{"compound": "rock-salt LaS", "space_group": "Fm-3m", "system": "at 2 GPa", "method": "r²SCAN", "volume [Å³/atom]": 24.9, "experimental value": "LaS (Fm-3m) at ambient pressure: volume = 24.24 Å³/atom (diffraction)"}